{"formula": "orthorhombic SrDy₂O₄", "sg": "No. 62", "xc": "DFT-r2SCAN", "remark": "without LO-TO splitting", "highest optical phonon frequency at Γ [1/cm]": 619}
{"formula": "monoclinic AgIn(SeO₄)₂", "sg": "No. 12", "xc": "DFT-r2SCAN", "remark": "without LO-TO splitting", "highest optical phonon frequency at Γ [1/cm]": 952}
{"formula": "tetragonal Ag₂HgO₂", "sg": "No. 96", "xc": "DFT-HSE06", "remark": "without LO-TO splitting", "highest optical phonon frequency at Γ [1/cm]": 605}
{"formula": "tetragonal ordered Mg₀.₅Zn₀.₅Te", "sg": "No. 115", "xc": "HSEsol", "remark": "without LO-TO splitting", "highest optical phonon frequency at Γ [1/cm]": 279}
{"formula": "hexagonal Tl₃TaO₄", "sg": "No. 173", "xc": "r²SCANh", "remark": "without LO-TO splitting", "highest optical phonon frequency at Γ [1/cm]": 847}
{"formula": "rhombohedral Ba₂SbCl", "sg": "No. 166", "xc": "HSEsol", "remark": "without LO-TO splitting", "highest optical phonon frequency at Γ [1/cm]": 125}
{"formula": "monoclinic K₃GaS₃", "sg": "No. 14", "xc": "DFT-r2SCAN", "remark": "without LO-TO splitting", "highest optical phonon frequency at Γ [1/cm]": 365}
{"formula": "Y2Cr3O12", "sg": "Fddd", "xc": "r²SCAN+U", "remark": "without LO-TO splitting", "highest optical phonon frequency at Γ [1/cm]": 1024}
{"formula": "Y2ScN3", "sg": "P-3m1", "xc": "B3LYP", "remark": "without LO-TO splitting", "highest optical phonon frequency at Γ [1/cm]": 609}
{"formula": "rhombohedral Mn₂GaPaO₆", "sg": "No. 146", "xc": "DFT-r2SCAN", "remark": "without LO-TO splitting", "highest optical phonon frequency at Γ [1/cm]": 628}
{"formula": "trigonal K₂Fe₂O(BO₃)₂", "sg": "No. 150", "xc": "r²SCAN+U", "remark": "without LO-TO splitting", "highest optical phonon frequency at Γ [1/cm]": 1347}
{"formula": "monoclinic Ba₂YF₇", "sg": "No. 15", "xc": "r²SCAN0", "remark": "without LO-TO splitting", "highest optical phonon frequency at Γ [1/cm]": 424}
{"formula": "cubic Ag₃TaSe₄", "sg": "No. 215", "xc": "r²SCAN+rVV10", "remark": "without LO-TO splitting", "highest optical phonon frequency at Γ [1/cm]": 250}
{"formula": "tetragonal Ga₂GeSe", "sg": "No. 122", "xc": "HSEsol", "remark": "without LO-TO splitting", "highest optical phonon frequency at Γ [1/cm]": 304}
{"formula": "BiCdO2Cl", "sg": "P21/m", "xc": "r²SCAN+D4", "remark": "without LO-TO splitting", "highest optical phonon frequency at Γ [1/cm]": 570}
{"formula": "HfSnO4", "sg": "P2/c", "xc": "DFT-r2SCAN", "remark": "without LO-TO splitting", "highest optical phonon frequency at Γ [1/cm]": 761}
{"formula": "CrVMoO7", "sg": "P-1", "xc": "r²SCAN+U", "remark": "without LO-TO splitting", "highest optical phonon frequency at Γ [1/cm]": 1002, "measured": "highest zone-centre phonon = 982 cm⁻¹ (powder, FT-Raman spectroscopy)"}
{"formula": "monoclinic Li₃Zn₂SbO₆", "sg": "No. 12", "xc": "r²SCANh", "remark": "without LO-TO splitting", "highest optical phonon frequency at Γ [1/cm]": 653}
{"formula": "trigonal CaHfBr₆", "sg": "No. 162", "xc": "PBE0", "remark": "without LO-TO splitting", "highest optical phonon frequency at Γ [1/cm]": 257}
{"formula": "triclinic Li₅Fe₃Sb₂O₁₀", "sg": "No. 1", "xc": "r²SCAN+U", "remark": "without LO-TO splitting", "highest optical phonon frequency at Γ [1/cm]": 669}
{"formula": "chalcopyrite CuGaS2", "sg": "I-42d", "xc": "DFT-r2SCAN", "remark": "without LO-TO splitting", "highest optical phonon frequency at Γ [1/cm]": 361, "measured": "highest zone-centre phonon = 372 cm⁻¹ (chalcopyrite, Raman spectroscopy)"}
{"formula": "MgS", "sg": "F-43m", "xc": "HSEsol", "remark": "without LO-TO splitting", "highest optical phonon frequency at Γ [1/cm]": 339, "measured": "MgS (Fm-3m): highest zone-centre phonon = 240 cm⁻¹ (infrared spectroscopy)"}
{"formula": "tetragonal Tb₂Ti₂O₅S₂", "sg": "No. 139", "xc": "DFT-HSE06", "remark": "without LO-TO splitting", "highest optical phonon frequency at Γ [1/cm]": 897}
{"formula": "hexagonal ordered GaTe₀.₂₅Se₀.₇₅", "sg": "No. 186", "xc": "r²SCAN+D4", "remark": "without LO-TO splitting", "highest optical phonon frequency at Γ [1/cm]": 303}
{"formula": "corundum-type diindium trioxide", "sg": "No. 167", "xc": "r²SCANh", "remark": "without LO-TO splitting", "highest optical phonon frequency at Γ [1/cm]": 626, "measured": "highest zone-centre phonon = 590.3 cm⁻¹ (powder, room-temperature Raman scattering)"}
{"formula": "rhombohedral calcium titanium trioxide", "sg": "No. 167", "xc": "B3LYP", "remark": "without LO-TO splitting", "highest optical phonon frequency at Γ [1/cm]": 828}
{"formula": "β-La₂WO₆", "xc": "DFT-r2SCAN", "remark": "without LO-TO splitting", "highest optical phonon frequency at Γ [1/cm]": 872}
{"formula": "Sr2Ga6O11", "sg": "Pnnm", "xc": "DFT-r2SCAN", "remark": "without LO-TO splitting", "highest optical phonon frequency at Γ [1/cm]": 823}
{"formula": "orthorhombic MnMoTeO₆", "sg": "No. 18", "xc": "r²SCAN+U+rVV10", "remark": "without LO-TO splitting", "highest optical phonon frequency at Γ [1/cm]": 971}
{"formula": "ZnAs2", "sg": "P21/c", "xc": "DFT-r2SCAN", "remark": "without LO-TO splitting", "highest optical phonon frequency at Γ [1/cm]": 271}
{"formula": "CuPt-ordered In₀.₅Ga₀.₅As", "xc": "HSEsol", "remark": "without LO-TO splitting", "highest optical phonon frequency at Γ [1/cm]": 258}
{"formula": "trigonal Sc₂MoO₆", "sg": "No. 150", "xc": "DFT-r2SCAN", "remark": "without LO-TO splitting", "highest optical phonon frequency at Γ [1/cm]": 816}